First-principles data

According to LDA, CSi5N8 (I-4) (-1.5% uniaxial strain along [001]) has an electron effective mass m* of 0.54 m₀.

According to rVV10, PtSSe (Cm) has a mean distance d_avg of the 6 nearest atoms from the Pt site of 2.503 Å.

At the GGA-PBEsol level, RbZn4As3 (P4/mmm) (-1.6% uniaxial strain along [110]) shows a mean atomic volume of 21.7 Å³ per atom. Experimentally, unstrained RbZn4As3 (P4/mmm) has a volume of 22.52 Å³/atom (200 K, diffraction).

At the LDA (VWN) level, Ge3Si (P3m1) (sheared by +4.5% between the [0001] and [11-20] axes) shows a calculated electronic band gap of 0.00 eV.

At the SevenNet-0 (machine-learned potential) level, In2S2Te (I4_1md) shows a C44 of 8.92 GPa, a Poisson's ratio (Hill) of 0.244, a longitudinal sound speed in the polycrystalline material of 2.489 km/s, a shear sound speed (polycrystalline) of 1.448 km/s and a Debye characteristic temperature from elastic data of 147.2 K.

According to PET-OMat-S (machine-learned potential), Co2Ru2TaW (Imm2) has a mean atomic volume of 13.8 Å³ per atom.

At the LDA level, BaSb2 (Cmmm) (remark: doubtful: it includes the strain energy of another functional's geometry) shows a total energy with respect to the P21/m structure of 91.73 meV/atom.

At the LAK level, AgAlLi2 (F-43m) shows a calculated electronic band gap of 0.00 eV.